| compound | symmetry | experiment | functional | remark | highest optical phonon frequency at Γ [cm⁻¹] |
|---|---|---|---|---|---|
| rock-salt NaF | Fm-3m | highest zone-centre phonon 250.5 cm⁻¹ | PBE+SOC | without LO-TO splitting | 236 |